Calculated properties

When the MgTe(10-10) surface in P6₄22, #181 (10.3 Å film) is calculated with PBE, the calculated Eg (direct) is 1.936 eV. Experiment gives bulk MgTe (F-43m) a band gap of 3.5 eV (quoted in the Experimental column of Table 1).